Computed values

holmium orthovanadate (space group No. 141) / HSE06 (remark: 4f levels left out) / theoretical Eg (direct) 4.48 eV [expt.: band gap = 3.79 eV (optical absorption)]